We ran DFT-r2SCAN on a neutral vacancy on the fluorine sublattice (1-fold site) in Rb4GaVF12 [No. 164] (supercell of 36 atoms) (remark: doubtful: the moment doesn't fit the electron count, so bands are partly filled on this k-mesh) and found that its net magnetic moment of the simulation cell (spin only) is 0.752 Bohr magnetons and its maximum spin magnetic moment on a single atom is 0.646 Bohr magnetons.

When silicon-site gallium (site 2 of 2) in α-trisilicon tetranitride [No. 159] (sublattice concentration 1/12) is calculated with DFT-PBE, the lattice parameter a is 7.912 Å, the lattice parameter c is 5.664 Å, the average bond length at the dopant site (4 nearest neighbors) is 1.892 Å and the relative change in volume per atom is 2.431 %.

We ran DFT-PBEsol on a neutral vacancy on the tin sublattice in SnGe6C [No. 156] (supercell of 32 atoms) and found that its average outward breathing displacement of the defect's nearest neighbours is 0.369 Å and its largest displacement of a host atom is 0.580 Å.

As measured, undoped SiO2 (phase not stated) has a band gap of 9.0 eV (300 K). We ran WC on a neutral O vacancy in α-cristobalite SiO2 [P41212] (24-atom cell) and found that its theoretical widest band gap in the vicinity of the Fermi level is 5.844 eV and its theoretical energy of the lowest unoccupied state relative to the highest occupied state is 5.844 eV.

When alpha-divanadium pentoxide (010) (slab thickness = 17.3 Å) is calculated with DFT-PBEsol, the valence band maximum below the vacuum level is 6.63 eV.

When bulk InGaO3 (β-Ga2O3 type, C2/m) is measured, the band gap is 3.3 eV (approximate). When the (100) surface of monoclinic InGaO3 [C2/m] (19.4 Å film) is calculated with revPBE+D3(BJ), the theoretical electronic band gap is 1.60 eV.

We ran DFT-r2SCAN on half-Heusler TaFeSb (110) (slab thickness = 18.9 Å) (remark: doubtful) and found that its WF is 4.14 eV.

When a neutral vacancy on the sulfur sublattice (site 3 of 3) in AsPS3 [No. 14] (supercell of 40 atoms) is calculated with PBE+D3(BJ), the average outward breathing displacement of the defect's nearest neighbours is -0.326 Å and the largest displacement of a host atom is 0.672 Å.

We ran r2SCAN+rVV10 on tin-site gallium in SnGe2O6 [No. 15] (sublattice concentration 1/4) (remark: doubtful: it includes the strain energy of another functional's geometry) and found that its energy of substitution is 1.96 eV.

When thorium digermanide (ThGe2) [No. 63] is calculated with DFT-PBEsol, the density of states within about 0.2 eV of the Fermi energy is 0.342 states/eV per atom.

When a neutral C-on-Si antisite (site 2 of 4) in CSi4 [C2/m] (30-atom cell) is calculated with AM05, the density of states within about 0.4 eV of the Fermi energy is 0.097 states/eV per atom.

We ran GW (G0W0 from PBE) on antifluorite dipotassium telluride and found that its theoretical electronic band gap is 3.56 eV.

When FeSe (P4/nmm) is measured, the work function is 5.05 eV (on the (001) face, by laser photoemission, on a cleaved crystal). We ran DFT (LDA) on a sheet of FeSe [P4/nmm] (1 layer) (remark: doubtful) and found that its WF is 4.59 eV.

When neutral hydrogen in an interstitial position in Na3Cl2I [No. 164] (+2.4% biaxial strain in the (0001) plane of the ordered structure, 24-atom supercell) is calculated with DFT (LDA), the net magnetic moment of the simulation cell (spin only) is 1 Bohr magnetons and the maximum spin magnetic moment on a single atom is 0.168 Bohr magnetons.

We ran DFT-PBEsol on InLiO [P4/mmm] (under -1.5% of biaxial strain in the (001) plane (on the ordered crystal's own axes)) and found that its lattice parameter a is 2.938 Å and its lattice parameter c is 4.461 Å.

We ran HSE06@PBE on the (110) surface of In2Si2O7 [C2/m] (5.2 Å film) and found that its theoretical lowest direct bandgap is 3.983 eV.

When a neutral Sb-on-Bi antisite (next to 4 Se and 2 Te) in a sheet of Bi2InSbTe3Se3 (20-atom cell) is calculated with HSE06@PBE, the valence band maximum below the vacuum level is 5.69 eV.

We ran DFT-PBEsol on Ge2SiC (11-20) [No. 160] (slab thickness = 3.5 Å) and found that its theoretical lowest direct bandgap is 0.943 eV.

When VSiC2 [No. 156] is calculated with DFT (LDA), the density of states within about 0.2 eV of the Fermi energy is 0.459 states/eV per atom.

We ran DFT-PBE on the (100) surface of MnP-type WP [Pnma] (5.7 Å film) and found that its density of states within about 0.2 eV of the Fermi energy is 0.547 states/eV per atom.

When YAlN2 (11-20) [No. 156] (slab thickness = 6.9 Å) is calculated with DFT-r2SCAN, the theoretical lowest direct bandgap is 2.006 eV.

When sulfur-site arsenic (next to 3 V) in MoVS4 [No. 187] (25% As doping) is calculated with DFT (LDA), the density of states within about 0.4 eV of the Fermi energy is 0.440 states/eV per atom, the spin polarisation of the electronic states near the Fermi level is 9.33 %, the net magnetic moment of the simulation cell (spin only) is 0.283 Bohr magnetons and the maximum spin magnetic moment on a single atom is 0.246 Bohr magnetons.

We ran DFT-PBEsol on B2 ruthenium monoaluminide (110) (slab thickness = 12.6 Å) and found that its WF is 4.81 eV.

We ran DFT-PBE on Cr3Te4 (001) [No. 12] (slab thickness = 6.1 Å) and found that its mean nearest-neighbor separation is 2.562 Å, its distance between the top and bottom atomic planes of the slab is 4.595 Å and its shortest interatomic distance is 2.490 Å.